Simulation summary

Compound & Space group & Case & Theory & Result & lab value \\
\hline
NaLiTa2O6 & Immm & temperature: 800 & PET-MAD, by heating in classical dynamics & temperature of the first symmetry change of the time-averaged structure in molecular dynamics with a universal interatomic potential 425 K & - \\
Rb$_2$Ti$_2$O$_5$ & No. 12 & - & GGA-PBE & crystallographic density D$_x$ 3.45 g cm⁻³; E$_{compound}$ − E$_{competing}$ phases 12 meV per atom; cohesive energy of the solid 5.74 eV per atom & - \\
Cs$_3$Y$_7$Se$_{12}$ & No. 58 & - & HSE & calculated minimum vertical gap between the valence and conduction bands 2.27 eV & - \\
NaHfI$_5$ & No. 2 & - & r²SCAN & total magnetic moment per atom 0.00 μB per atom & - \\
RaZnTe$_2$ & No. 119 & - & r²SCAN & total magnetic moment per atom 0.00 μB per atom & - \\
Li$_2$TlCuF$_6$ & No. 148 & - & r²SCAN & volume 14.0 A^3/atom & - \\
MgBe(BH$_4$)$_4$ & No. 81 & - & r2SCAN+rVV10, harmonic & min. optical phonon freq. at Γ (DFT-r2SCAN, neg. if imag.) 56 cm⁻¹; largest vibrational wavenumber at the Brillouin-zone centre (r2SCAN, LO shift omitted) 2566 cm⁻¹; min. cell-doubling phonon freq. (r2SCAN, imaginary as negative) -98 cm⁻¹; r²SCAN minimum phonon frequency (negative if imaginary, otherwise set to 0) -98 cm⁻¹; ω$_{max}$ (r2SCAN) 2574 cm⁻¹ & - \\
Mg$_2$Ni$_3$Sn & No. 164 & - & r²SCAN & total magnetic moment per atom 0.00 μB per atom & - \\
As2O3 & Fdd2 & - & r2SCAN+rVV10 & volume 15.9 A^3/atom & As2O3 (P21/c): volume = 15.30 Å³/atom (diffraction) \\
K$_3$YCl$_6$ & No. 225 & - & HSE & calculated bandgap 5.95 eV & - \\
UNi & No. 227 & - & the learned potential PET-OMATPES, at its own relaxed structure and not DFT's & MLIP equilibrium volume V$_0$ 15.50 A^3/atom; formation energy from geometry optimization with a machine learning interatomic potential alone -0.204 eV per atom; energy above the convex hull after relaxation with a machine-learned potential alone -24 meV per atom & - \\
NbSe2ICl & P-1 & - & r2SCAN+rVV10 & calculated bandgap 1.15 eV & - \\